| crystal | symmetry | case | theory | remark | result | experimental value |
|---|---|---|---|---|---|---|
| UAsTe | I4/mmm | - | r2SCAN | - | volume per atom 26.1 A^3/atom | volume = 24.74 Å³/atom (diffraction) |
| V2P4S13 | P-1 | (001) surface, ending in P over S and 2 S, from the bulk band edges | r2SCAN+rVV10 | - | EA 4.88 eV | - |
| spinel magnesium scandium selenide | - | substitutional Al on the Mg site (AlMg), growth conditions giving the lowest defect formation energy | r2SCAN with HSE06 band edges | - | ΔEf(q = +1) with the Fermi energy at the VBM -1.40 eV; ΔEf(q = 0) with the Fermi energy at the VBM 0.59 eV | - |
| CdTe | F-43m | Cu migration by the vacancy mechanism, zinc-blende, on Cd's site, paired with a vacancy of Cd, charge -3 | HSE06 | The guest and the vacancy have formal charges of one sign, so they may repel, and be kept together only by the definition | 3D migration barrier 0.98 eV; max. ETS over solute jumps 0.98 eV | - |